Within DFT (PBE), an orthorhombic intermetallic NbW(010) slab (space group Cmmm) (11.4 Å film) is found to have a surface energy of 2.67 J/m². Within PBE+D3, B substituting for C (next to 3 Si and 1 Sn) in Sn2Si3C4Ge (space group P3m1) (1 in 16) is found to have a density of states within about 0.4 eV of the Fermi level of 0.064 states/eV per atom. Within DFT-LDA, ZrHf3O8 (space group Pmm2) is found to have a density of 5.181 g/cm³, a mean distance to the nearest neighbour of 1.965 Å, a lattice constant a of 3.948 Å, a lattice constant b of 6.403 Å, a lattice constant c of 9.569 Å and a mean distance from Hf to its 5 nearest neighbours of 2.004 Å. Within rev-vdW-DF2, P at the Se position (P_Se) (site 1 of 4) in orthorhombic niobium tungsten selenide (NbW3Se8) (space group Pmm2) (6.25% P) is found to have a density of states within about 0.4 eV of the Fermi level of 0.444 states/eV per atom. Within MACE-MPA-0 (machine-learned potential), Rb3TaO8 (space group I-42m) is found to have a volume of 17.8 Å³ per atom. Experiment gives it a volume of 16.76 Å³/atom (diffraction). Within PET-OMat-S (machine-learned potential), a neutral vacant P site (Va_P) in rhombohedral tin phosphide (SnP3) (space group R-3m) (32-atom cell, Sn-rich) is found to have a defect formation energy of 1.21 eV. Within DFT (PBE), a L12 FeNi3(111) slab (6.1 Å film) is found to have a net moment of 1.29 μB per atom. Within DFT (PBEsol), the (100) surface of tetragonal lithium beryllium arsenide (LiBeAs) (space group P4/nmm) (14.9 Å film) is found to have a surface energy of 0.69 J/m².